First-principles data

crystal	symmetry	case	experimental value	theory	remark	result
ZnTi<sub>2</sub>C MAX phase	-	-	-	DFT (r2SCAN)	-	relative spread of the superconducting gap over the Fermi surface (r2SCAN, with any SOC correction) 184 %; clean-limit λ<sub>L</sub> (r2SCAN, SOC-corrected where applicable) 56 nm; r2SCAN superconducting coherence length in the clean limit, including any spin-orbit correction 986 nm; product λ⟨ω²⟩ of EPC constant and mean square phonon frequency in r2SCAN, with any SOC correction 419 meV²; logarithmic average phonon frequency ω<sub>log</sub> in r2SCAN, including any spin-orbit correction 15.5 meV
SnSeS	#156	-	-	r2SCAN+rVV10	-	lattice contribution to the thermal conductivity at 300 K, maximized over direction (Boltzmann equation, r2SCAN functional) 11.94 W/(m·K)
Sc2N	R-3m	(10-17) surface	-	r2SCAN+rVV10	-	WF 3.11 eV
Cu<sub>3</sub>PSe<sub>2</sub>S<sub>2</sub>	#31	-	-	hybrid DFT (HSE06)	-	calculated minimum direct energy gap 1.58 eV
Zr5Au3	P4/mmm	(103) surface	-	DFT (r2SCAN)	perhaps lowered by a distortion	surface energy σ 1.66 J m-2
Lu<sub>2</sub>(CN<sub>2</sub>)<sub>3</sub> (lutetium carbodiimide)	#167	-	-	DFT (r2SCAN)	-	electronic part of the relative permittivity at the r²SCAN level 3.58
AlGaCu<sub>2</sub>S<sub>4</sub>	#82	-	-	an optimally tuned hybrid with spin-orbit coupling	-	calculated band gap 2.89 eV
L12 AgPt<sub>3</sub>	#221	-	-	DFT (r2SCAN)	-	bulk modulus B<sub>0</sub> 222 GPa
ZnCdSb<sub>2</sub>	#19	-	-	hybrid DFT (HSE06)	-	calculated minimum direct energy gap 0.75 eV
Ti<sub>8</sub>O<sub>13</sub>	#148	-	-	r2SCAN+rVV10	-	average volume per atom 11.4 A^3/atom
CuScTe2	R3m	-	-	DFT (r2SCAN)	-	D<sub>calc</sub> 5.72 g cm⁻³; energy relative to competing phases 1 meV/atom; E<sub>coh</sub> 4.04 eV per atom
Ag2TeSe2	Cmc21	-	-	r2SCAN+rVV10	-	modulus of elasticity in shear 8 GPa; Young's modulus (Y) 22 GPa
C40 tantalum digermanide	-	(11-21) surface	-	DFT (PBEsol)	-	surface energy σ 1.64 J m-2
Ba3SrNb2O9	P-3m1	-	-	DD-r2SCANH with spin-orbit coupling	-	smallest vertical gap relative to the band gap E<sub>g</sub>, both from DD-r2SCANH 0.06 eV
AlAgP<sub>2</sub>Se<sub>6</sub>	#5	-	-	r2SCAN+rVV10	-	average volume per atom 23.6 A^3/atom
InCu<sub>2</sub>BSe<sub>4</sub>	#82	-	-	full matrix elements in PBEsol, on HSE06's bands	-	electron mobility μ<sub>e</sub> (full matrix elements) 1300 cm² V⁻¹ s⁻¹
BiLa<sub>3</sub>O<sub>6</sub>	#14	(30-2) surface	-	DFT (r2SCAN)	-	surface energy σ 0.58 J m-2
Sc<sub>8</sub>CdS<sub>4</sub>	#87	-	-	DFT (r2SCAN)	-	D<sub>calc</sub> 3.71 g cm⁻³; energy relative to competing phases 85 meV/atom; E<sub>coh</sub> 4.76 eV per atom; DOS at E<sub>F</sub> 0.66 per eV per atom
BiTeO<sub>4</sub>	#9	-	-	an optimally tuned hybrid (PBE-based)	-	short-range HFX fraction α<sub>SR</sub> (tuned) 22.2 %; spread of the Wannier function used for tuning 1.00 Å²
LuSb₃O₆	R3̄	-	-	DFT (r2SCAN)	-	bulk modulus B<sub>0</sub> 51 GPa
hexagonal MnPtGa	P63/mmc	-	saturation moment per atom = 1.1 μB (single crystal, 2 K, SQUID-VSM magnetometry)	DFT (r2SCAN)	-	largest atom-resolved magnetic moment 4.04 μ_B; magnetization 1.05 T; magnitude of the spin polarization at the Fermi level 2 %; magnetic energy difference ΔE = E<sub>other</sub> − E<sub>FM</sub> (lowest-energy other order) 40 meV per magnetic atom
hexagonal cadmium monosulfide	-	temperature: 600, bands: hse06, carriers: electrons, doping: 19	-	r2SCAN's bands fitted to HSE06's (with spin-orbit coupling)	-	input bandgap (HSE06+SOC) 2.21 eV
InGeSe	#166	-	-	r2SCAN+rVV10	-	phonon MFP at 50% of cumulative κ<sub>L</sub> at 300 K from the Boltzmann transport equation with r2SCAN 92.7 nm; r2SCAN BTE 4ph share of heat-carrying phonon scattering at T = 300 K 12.9 %
Zn<sub>11</sub>Mn<sub>3</sub>	#65	-	-	DFT (r2SCAN)	-	formation energy -0.09 eV per atom